Calculations on orthorhombic KSrNiSb [Pnma] with HSE06 yield a calculated band gap Eg of 0.2 eV.
With PBE, we obtain for Gd2MgCu2 [P4/mbm] a maximum local magnetic moment of 7.02 μ_B, a volume magnetization μ0M of 0.00 T, an absolute value of the spin polarization at EF of 0.0 % and a min(E_non-FM) − EFM of -17 meV per magnetic atom.
With r²SCAN+rVV10, we obtain for tetragonal CsZn₄Sb₃ [P4/mmm] a mass per unit volume of 5.79 g/cc, an energy above the convex hull of competing phases of 8 meV/atom, a cohesive energy of 2.21 eV/atom and a D(EF) of 0.13 per eV per atom.
With r2SCAN, we obtain for rhombohedral Cu₃FePdO₈ [R3m] a mass per unit volume of 5.62 g/cc, an energy above the convex hull of competing phases of 63 meV/atom and a cohesive energy of 4.05 eV/atom.
Calculations on Ba2MgReO6 [Fm-3m] with r2SCAN yield an average volume per atom of 13 Å³/atom. Experiment gives Ba2MgReO6 (Fm-3m) a volume of 13.21 Å³/atom (diffraction).
With r2SCAN, we obtain for tetragonal BaIn₂Po₄ [I422] an average volume per atom of 41 Å³/atom.
Calculations on cubic YMnRh₂ [Fm-3m] with r2SCAN yield a net spin moment of 1.2 μB per atom.
Calculations on hexagonal SrZnSn [P-6m2] with r2SCAN yield a mass per unit volume of 5.26 g/cc, a cohesive energy of 2.76 eV/atom and a D(EF) of 0.39 per eV per atom.
Calculations on tetragonal LuCrO₄ [I4₁/amd] with PBE yield a ΔEf of -2.6 eV/atom.
With HSEsol, we obtain for CsRbGe2Br6 [Fm-3m] a net spin moment of 0.0 μB per atom.
With r²SCAN+U, we obtain for cubic CaMnO₃ a net spin moment of 0.0 μB per atom.
Calculations on LiMgP [P63mc] with r2SCAN yield an average volume per atom of 18 Å³/atom.
With r²SCAN+rVV10, we obtain for orthorhombic CuS₂ [Pnnm] a mass per unit volume of 4.38 g/cc, an energy above the convex hull of competing phases of -20 meV/atom, a cohesive energy of 3.64 eV/atom and a D(EF) of 0.41 per eV per atom. Experimentally, CuS2 (pyrite type, Pa-3) has a density of 4.24 g/cm³.
Calculations on NbRhPd2 [P4/mmm] with r2SCAN yield a mass per unit volume of 11.31 g/cc, an energy above the convex hull of competing phases of 41 meV/atom, a cohesive energy of 5.46 eV/atom and a D(EF) of 0.28 per eV per atom.
With r2SCAN, we obtain for orthorhombic K₂NiAs₂ [Cmcm] a mass per unit volume of 3.74 g/cc, an energy above the convex hull of competing phases of 182 meV/atom, a cohesive energy of 2.77 eV/atom and a D(EF) of 0.43 per eV per atom.
With r²SCAN+U, we obtain for orthorhombic RaMnO₂ [Cmce] a net spin moment of 0.0 μB per atom.
Calculations on rhombohedral NaBO₂ [R-3c] (gap: HSE06, wavelength: 589, thickness: 500) with r²SCAN with independent particles and HSE06's gap, at long wavelengths yield a static refractive index in the independent-particle approximation of 1.54 and an independent-particle birefringence Δn in the long-wavelength limit of 0.097. In experiments on it, the refractive index is 1.461 (at 589 nm, least principal value).
With r2SCAN, we obtain for RhF6 [R-3] a net spin moment of 0.0 μB per atom.
With r2SCAN, we obtain for rhombohedral BaPdF₆ [R-3m] a ΔEf of -2.6 eV/atom.
Calculations on tetragonal Ra₅SrO(O₂)₅ [P4/mmm] with r²SCAN+rVV10 yield a mass per unit volume of 7.64 g/cc, an energy above the convex hull of competing phases of 34 meV/atom and a cohesive energy of 4.58 eV/atom.
Calculations on LaI3 [P21/m] with r2SCAN yield a ΔEf of -1.8 eV/atom. In the lab, LaI3 (Cmcm) shows a formation enthalpy of -669.4 kJ/mol.
With r2SCAN, we obtain for rhombohedral Rb₄Au₇Sn₂ [R-3m] an average volume per atom of 30 Å³/atom. When it is measured, the volume is 29.88 Å³/atom (diffraction).
Calculations on Ni5CuGaGe [Pmm2] with r2SCAN yield a ΔEf of -0.2 eV/atom.
Calculations on tetragonal LuCoGa₅ [P4/mmm] with PBE yield a net spin moment of 0.0 μB per atom.
With r2SCAN, we obtain for monoclinic LiPd₂GaO₆ [C2/m] a net spin moment of 0.0 μB per atom.
Calculations on tetragonal Hg₂SiO₄ [I4₁/a] with r²SCAN+U yield a net spin moment of 0.0 μB per atom.
With r²SCAN+rVV10, we obtain for trigonal Tl₄TbTe₅ [P3m1] a mass per unit volume of 7.62 g/cc and a D(EF) of 0.594 per eV per atom.
With r²SCAN+U, we obtain for CoHfF6 [P-1] a calculated min. direct gap of 4.19 eV.
Calculations on orthorhombic Rh₄PbAs₃ [Imm2] with r2SCAN yield a mass per unit volume of 10.40 g/cc, an energy above the convex hull of competing phases of 12 meV/atom, a cohesive energy of 4.61 eV/atom and a D(EF) of 0.38 per eV per atom.
Calculations on triclinic Mn₂FeF₆ [P-1] with r²SCAN+U yield a mass per unit volume of 4.03 g/cc and an energy above the convex hull of competing phases of 47 meV/atom.
With r²SCAN+U, we obtain for Ba2BiFeO6 [R-3m] a ΔEf of -2.2 eV/atom.
With r2SCAN, we obtain for Na2CdPb [Fm-3m] a net spin moment of 0.0 μB per atom.